First-principles data

HSE06@PBE run on ordered Ge1.5Si1.5N4 (space group Pm) finished: theoretical electronic band gap = 4.85 eV
PBE+D3(BJ) run on VSnS2Se2 (space group P3m1) (remark: doubtful) finished: average DOS within approximately ±0.2 eV of the Fermi level = 0.252 states/eV per atom, near-E_F spin polarization = 76.79 %
r²SCAN run on HfSnO4 (space group Cmmm) finished: ΔE_f = -2.89 eV/atom
LAK run on Zn4Si3GeN8 (space group P1) finished: electron band mass = 0.32 m_0
PBEsol run on RuNiGe2 (space group P21) finished: minimum first-shell coordination distance d_min of Ru = 2.432 Å, d_max from Ru to its first coordination shell = 2.997 Å
PBEsol run on Fe5Co2Ni3 (space group P4/mmm), applied [001]–[110] shear of +1.12% finished: average distance from each atom to its closest neighbor = 2.463 Å, minimum first-shell coordination distance d_min of Co = 2.450 Å, d_max from Co to its first coordination shell = 2.504 Å
r²SCAN run on rutile GeO2 (space group P42/mnm), +1% biaxial strain in the (001) plane finished: mean atomic volume = 9.4 Å3/atom [lab value: unstrained GeO2 (P42/mnm): volume = 9.20 Å³/atom (diffraction)]
PBE+D3(BJ) run on ordered PtS1.5Se0.5 (space group P3m1) finished: ρ_calc = 8.185 g cm⁻³, average distance from each atom to its closest neighbor = 2.415 Å, a-axis lattice constant = 3.595 Å, c-axis length = 20.50 Å, avg. NN distance at the Pt site (6 neighbors) = 2.422 Å
HSE06@PBE run on HfZrSnS6 (space group P3m1), (0001) in-plane biaxial strain of -1% finished: theoretical direct gap E_g,dir = 2.467 eV
PBE run on SnHgZnTe3 (space group P3m1) finished: ρ_calc = 5.728 g cm⁻³, average distance from each atom to its closest neighbor = 2.820 Å, a-axis lattice constant = 4.534 Å, c-axis length = 12.50 Å, avg. NN distance at the Sn site (4 neighbors) = 3.139 Å
PET-OMAD-S (machine-learned potential) run on LaYLu2O6 (space group Pm), ε_[100] = +2%, uniaxial finished: mean atomic volume = 14.0 Å3/atom
SevenNet-l3i5 (machine-learned potential) run on BaCaZr2O6 (space group P4/mmm) finished: compression modulus = 152 GPa
HSE06@PBE run on K2Na2OI2 (space group I4/mmm) finished: theoretical electronic band gap = 2.99 eV
PBEsol run on LiNO3 (space group R-3c), +2.25% strain along [11-20], no Poisson relaxation finished: total energy per atom referenced to zero strain = 0.877 meV/atom, uniaxial normal stress (compression negative) = 2.089 GPa
MACE-MPA-0 (machine-learned potential) run on beta-Si3N4, relaxed from P63 finished: compression modulus = 239 GPa [lab value: bulk modulus = 270 GPa (equation of state)]
PBEsol run on face-centered cubic Ru finished: average DOS within approximately ±0.2 eV of the Fermi level = 1.049 states/eV per atom, mean Fermi speed = 6.917 10⁵ m/s, isotropic shear modulus μ (Hill approximation) = 207.3 GPa, aggregate Young's modulus Y (VRH) = 517.4 GPa, C11 = 522.6 GPa, C12 = 252.1 GPa [lab value: Ru (hcp, P63/mmc): shear modulus = 173 GPa, Young's modulus = 431.49 GPa]
r²SCAN run on Hf2Ta3WC6 (space group Cm) finished: average DOS within approximately ±0.4 eV of the Fermi level = 0.299 states/eV per atom
optB88-vdW run on ordered GaP0.25As0.75 (space group P-43m) finished: theoretical direct gap E_g,dir = 0.225 eV [lab value: GaP0.25As0.75 (alloy, F-43m): band gap = 1.72 eV (film, photoluminescence)]
PBEsol run on ordered Ga0.5Al0.5P (space group R3m), (0001) in-plane biaxial strain of +4.5% finished: mean atomic volume = 21.7 Å3/atom
PBE+U run on AgCoTi2F11 (space group C2/m) finished: magnetic moment = 0.20 μ_B/atom
PBE run on Nb2VRu5B2 (space group P4/mbm) finished: mean atomic volume = 12.9 Å3/atom
PBEsol run on ordered Hf0.75Zr0.25O2 (space group P-4m2), (100) in-plane biaxial strain of +0.75% finished: electron band mass = 0.96 m_0
PW91 run on CuZnS2 (space group C2/m) finished: average DOS within approximately ±0.2 eV of the Fermi level = 0.359 states/eV per atom, mean Fermi speed = 5.426 10⁵ m/s
PBEsol run on HfPtS2Te2, two-dimensional crystal, uniaxially strained in-plane by +1%, normal to a shortest lattice vector (remark: doubtful) finished: E_vac − E_F = 4.52 eV